When InSe3Y4(100) (space group I4/mmm) (14.5 Å film) is calculated with GGA-PBEsol, the calculated E_g is 0.00 eV.
We ran SCAN+rVV10 on C5Ti3VW (space group R3m) and found that its N(E) within ~0.4 eV of E_F is 0.347 states/eV per atom.
When AsNaS2 (space group Cc) is calculated with MGGAC, the calculated maximum bandgap in the neighbourhood of the Fermi energy is 2.233 eV and the calculated gap between the highest occupied and lowest unoccupied levels is 2.233 eV. As measured, AsNaS2 (P21/c) has a band gap of 2.23 eV.
When a neutral Zr-on-Pt antisite defect in InPdPtZr (space group F-43m) (32-atom cell, from the pure elements) is calculated with r²SCAN, the formation enthalpy is 2.46 eV.
When Ag2In3La3Rh (space group P31m) is calculated with BEEF-vdW, the N(E) within ~0.4 eV of E_F is 0.946 states/eV per atom.
We ran r2SCAN+rVV10 on As2GeTe4 (space group R-3m) and found that its a is 4.086 Å and its c lattice constant is 40.27 Å. In experiments on it, a = 4.083, c = 40.38 Å (trigonal).
We ran HSE on a neutral Sb interstitial in YZnSbO (space group P4/nmm) (32-atom cell, from the pure elements) (remark: doubtful: it includes the strain energy of another functional's geometry) and found that its formation enthalpy is 3.39 eV.
We ran GGA-PBEsol on Hf2ScZr4(0001) (space group R-3m) (17.9 Å film) and found that its work function Φ is 4.39 eV.
When OsSi3Th(100) (space group I4mm) (8.4 Å film) is calculated with r²SCAN, the mean NN distance is 2.499 Å, the z_max − z_min of the slab's atomic positions is 6.549 Å and the min. internuclear distance is 2.306 Å.
When Mo2RuTi2 (space group I4/mmm) is calculated with rMS-RPBEl, the N(E) within ~0.2 eV of E_F is 0.483 states/eV per atom.
When GeI3In(110) (space group Cmcm) (4.1 Å film) is calculated with r²SCAN (remark: doubtful: the cell's symmetry or starting geometry may have kept it from a lower structure), the EA is 4.78 eV.
When the (110) surface of Pb6S5Te (space group P2/m) (7.3 Å film) is calculated with LDA, the surface formation energy is 0.47 J/m^2.
We ran r2SCAN+rVV10 on Al5CoCu3Ni(110) (space group P4mm) (4.1 Å film) and found that its N(E) within ~0.2 eV of E_F is 0.396 states/eV per atom and its maximum atom-resolved spin moment is 1.343 Bohr magnetons.
We ran r²SCAN on a 2D form of PtSe2Te2Zr (space group Cm) (1 layer) (remark: doubtful) and found that its ionization potential (IP) is 5.09 eV.
We ran GGA-PBEsol on Al3As3GaSb (space group R3m) and found that its formation enthalpy is -0.30 eV atom⁻¹.
When Al6La2PtSi4 (space group R-3m) is calculated with MS1, the N(E) within ~0.4 eV of E_F is 0.268 states/eV per atom.
We ran r²SCAN on GeRuZr (space group Pnma) and found that its mean atomic volume is 16.8 Å³/atom.
We ran r²SCAN on a neutral Cu-on-Ca antisite defect in Ca2CuPt3 (space group R-3m) (24-atom cell, from the pure elements) and found that its formation enthalpy is 2.29 eV.
When the (11-20) surface of ScCu4P2 (space group R-3m) (3.9 Å film) is calculated with MACE-MPA-0 (machine-learned potential), the surface formation energy is 0.88 J/m^2.
We ran vdW-DF2 on Ti substituting for Al in ordered In0.8Al0.2Sb (space group I-4) (1 in 4) (remark: doubtful: the moment doesn't fit the electron count, so bands are partly filled on this k-mesh) and found that its net spin magnetization integrated over the cell is 0.750 Bohr magnetons and its maximum atom-resolved spin moment is 0.793 Bohr magnetons.
We ran HSE on Cl substituting for Se (next to 1 Pt and 2 Sn) in PtSe6Sn2 (space group C2/m) (1 in 18) (remark: doubtful: it includes the strain energy of another functional's geometry) and found that its substitution energy E_sub is 0.24 eV.
We ran r2SCAN+D3(BJ) on a sheet of Ti2Sn3S4Se6 (space group Cm) (2 layers) and found that its cleavage energy E_cl is 0.35 J/m^2.
We ran HSE on Ga substituting for Pt in BaCuPt (space group P-6m2) (1 in 8) and found that its N(E) within ~0.4 eV of E_F is 0.317 states/eV per atom.
When a neutral S vacancy (site 6 of 7) in Cd7S7TeZn (space group R3m) (48-atom cell) is calculated with r²SCAN, the avg. 1NN radial relaxation around the defect (+ outward, − inward) is -0.301 Å and the maximum host-atom displacement is 0.642 Å.